{"formula": "TiHfGe2Si2", "sg": "C2", "xc": "PET-OMAD-S (machine-learned potential)", "bulk modulus B0 [GPa]": 125}
{"formula": "Zn2SSe", "sg": "P-4m2", "xc": "Stillinger-Weber (force field)", "bulk modulus B0 [GPa]": 78}
{"formula": "lithium platinum antimonide (Li2PtSb)", "sg": "F-43m", "xc": "DFT (r2SCAN)", "bulk modulus B0 [GPa]": 89}
{"formula": "rock-salt InN", "sg": "Fm-3m", "case": "on the lattice of ZrN", "xc": "DFT (PBEsol)", "bulk modulus B0 [GPa]": 238, "experiment": "unstrained InN (Fm-3m): bulk modulus 170 GPa"}
{"formula": "InGa3NAs3", "sg": "Pmm2", "xc": "PET-OMAD-S+D3(BJ) (machine-learned potential)", "bulk modulus B0 [GPa]": 81}
{"formula": "PbTiO2Te", "sg": "P4/mmm", "xc": "DFT (PBE)", "bulk modulus B0 [GPa]": 86}
{"formula": "SrCaZr2O6", "sg": "P4/mmm", "xc": "rigid-ion Morse (force field)", "bulk modulus B0 [GPa]": 184}
{"formula": "BaAl2", "sg": "Fd-3m", "xc": "DFT (PBEsol)", "bulk modulus B0 [GPa]": 47}
{"formula": "hafnium tungsten oxide (Hf3WO8)", "sg": "Pmmm", "xc": "MACE-MPA-0 (machine-learned potential)", "bulk modulus B0 [GPa]": 268}
{"formula": "cesium lead fluoride (Cs2PbF6)", "sg": "Fm-3m", "xc": "PET-MAD-S 1.6 (machine-learned potential)", "bulk modulus B0 [GPa]": 15}
{"formula": "hafnium zirconium titanium silicide (HfZr2TiSi4)", "sg": "Pm", "xc": "PET-OMat-S (machine-learned potential)", "bulk modulus B0 [GPa]": 143}
{"formula": "Heusler LiAg2Sn", "sg": "Fm-3m", "xc": "BLYP", "bulk modulus B0 [GPa]": 53}